{"compound": "(112̄0) Bi1 Cs1 F6 surface", "space_group": "No. 148", "system": "12.4 Å film", "method": "r2SCAN+rVV10", "calculated band gap [eV]": 3.33}
{"compound": "PbCdS2", "space_group": "R-3m", "system": "(10-10) surface, 4.6 Å film", "method": "PET-MAD-S 1.6 (machine-learned potential)", "surface energy [J/m2]": 0.38}
{"compound": "(001) B20 NiSi surface", "space_group": "No. 198", "system": "4.5 Å film", "method": "vdW-DF2", "density of states within about 0.2 eV of the Fermi level [states/eV per atom]": 0.398}
{"compound": "tetragonal SrTiO₃", "space_group": "No. 140", "method": "AM05", "volume [Å³/atom]": 11.9, "observed": "volume 11.84 Å³/atom (diffraction)"}
{"compound": "(101̄0) wurtzite GeC surface", "space_group": "No. 186", "system": "11.2 Å film, hydrogen-capped", "method": "HSE06@PBE", "calculated smallest direct gap [eV]": 3.512}
{"compound": "rock salt NaH", "method": "PBEsol", "volume [Å³/atom]": 13.6, "observed": "volume 14.53 Å³/atom (diffraction)"}
{"compound": "ScInGa2O6", "space_group": "P-3m1", "method": "PBEsol", "static permittivity": 17.9}
{"compound": "Hf3 O8 Si1", "space_group": "No. 12", "method": "PBE", "volume [Å³/atom]": 11.4}
{"compound": "Mo2 Nb1 Re1 S8", "space_group": "No. 6", "method": "PBE+D3(BJ)", "calculated band gap [eV]": 0.43}
{"compound": "(100) body-centered tetragonal ZnO surface", "system": "5.6 Å film", "method": "PBE", "electron affinity [eV]": 3.77, "observed": "ZnO (wurtzite, P63mc): electron affinity 4.35 eV"}
{"compound": "Pd1 S1 Se1", "space_group": "No. 29", "system": "neutral V_S, 24-atom cell", "method": "HSE06", "calculated widest gap near the Fermi level [eV]": 0.441, "calculated gap between filled and empty levels [eV]": 0.441, "observed": "undoped Pd1 S1 Se1 (alloy, Pbca): band gap 0.65 eV"}
{"compound": "Bi1 Sb3 Se6", "system": "Ti_Sb (site 1 of 3) in a sheet, 1 in 6", "method": "LDA", "remark": "doubtful: the moment doesn't fit the electron count, so bands are partly filled on this k-mesh", "net spin moment of the cell [μB]": 0.778, "largest spin moment on one atom [μB]": 0.700}